Stillinger-Weber (force field) gives Hg7Se2Te5 (space group R3m) a K0 of 45 GPa.
GGA-PBE predicts that CaPbHf2O6 (space group P4/mmm) (remark: without LO-TO splitting) has a highest optical phonon frequency at Γ of 778 1/cm.
GGA-PBE gives BiAsSe2Te (space group R3m) an average electron effective mass of 0.12 mₑ.
LDA predicts that GaCuBr4 (space group C2/m) (remark: doubtful: it includes the strain energy of another functional's geometry) has an E_form of -0.83 eV atom⁻¹.
GGA-PBEsol predicts that CdMgHF3 (space group Cmcm) (+1% equibiaxial strain in (001)) has an a-axis length of 6.996 Å, a cell length b of 6.546 Å, a c-axis length of 6.589 Å, a density of 4.286 g cm⁻³, an avg. NN distance rNN of 1.910 Å and a shortest H nearest-neighbour distance of 1.788 Å.
GGA-PBE predicts that Pt2Mo-type Ni2Mo has an atomic volume of 12.3 A^3/atom.
r²SCAN predicts that Al2In3As5 (space group R3m) has a directionally averaged hole effective mass (harmonic mean) of 0.143 mₑ.
GGA-PBE predicts that HgMnS2 (space group P-4m2) (remark: not the ground state) has an atomic volume of 24.2 A^3/atom.
LDA+SOC gives CdMg2Cu3As4 (space group P-42m) (in the unit cell of Cu3Mg2CdP4) a density of states N(E) averaged over approximately EF ± 0.2 eV of 0.409 states/eV per atom.
PET-OMAD-S (machine-learned potential) gives Zn3CdSSe3 (space group R3m) a Voigt–Reuss–Hill shear modulus of 24.67 GPa, an E_VRH of 65.37 GPa, an elastic constant C11 of 101.4 GPa, an elastic constant C12 of 44.68 GPa, an elastic constant C13 of 40.20 GPa and an elastic constant C33 of 106.8 GPa.
GGA-PBEsol gives PtCuCo (space group P6_3/mmc) (in the unit cell of CoCuIn) a net magnetic moment μ of 0.73 μ_B/atom.
PBE+D3(BJ) gives orthorhombic SiS2 an atomic volume of 23.8 A^3/atom. Experiment gives it a volume of 24.65 Å³/atom (diffraction).
GGA-PBEsol predicts that GaInAsN (space group Pmm2) has a min. optical phonon freq. at Γ (imag. as negative) of 77.62 1/cm.
LAK predicts that CrMoW2C4 (space group Pmm2) has a theoretical E_gap of 0.00 eV.
LAK gives Y2ScAlO6 (space group P4/mmm) an average electron effective mass of 0.52 mₑ.
SevenNet-l3i5 (machine-learned potential) gives PbK4I6 (space group Pbam) (+1% uniaxial strain parallel to [001]) an atomic volume of 44.8 A^3/atom.
r²SCAN predicts that B1 ScN has a theoretical E_gap of 0.34 eV. Experimentally, it has a band gap of 0.9 eV.
GGA-PBEsol predicts that a sheet of Ge2SSe has an ionization potential of 4.41 eV.
PET-OMat-S (machine-learned potential) gives PtNiCo2 (space group I4/mmm) an elastic constant C44 of 118.5 GPa, a Voigt-Reuss-Hill Poisson ratio ν_VRH of 0.261, a longitudinal sound velocity vl (polycrystalline) of 4.795 km/s, a transverse sound velocity vt of the polycrystalline aggregate of 2.728 km/s and a θD from the mean sound velocity of 392.6 K.
optB88-vdW predicts that MoTaSe4 (space group Cm) (+2% biaxial strain in (100), no Poisson relaxation) has a density of states N(E) averaged over approximately EF ± 0.2 eV of 0.528 states/eV per atom.
GW (G₀W₀@LDA) predicts that rock-salt RbCl (space group Fm-3m) (at 1.5 GPa) has a theoretical min. direct gap of 7.943 eV. Experimentally, RbCl (rocksalt, Fm-3m) at ambient pressure has a band gap of 8.2 eV (80 K, direct, Γ15(3/2)-Γ1 interband threshold, optical absorption).
MACE-MPA-0 (machine-learned potential) predicts that YScMn2O6 (space group P-3m1) (remark: not the ground state; without LO-TO splitting) has a highest optical phonon frequency at Γ of 699 1/cm.
WC predicts that In2NiCuAg4 (space group Pmm2) (remark: doubtful: it includes the strain energy of another functional's geometry) has an E_form of 0.02 eV atom⁻¹.
GGA-PBEsol gives AuSbSSe (space group R3m) (remark: without LO-TO splitting) a highest optical phonon frequency at Γ of 378 1/cm.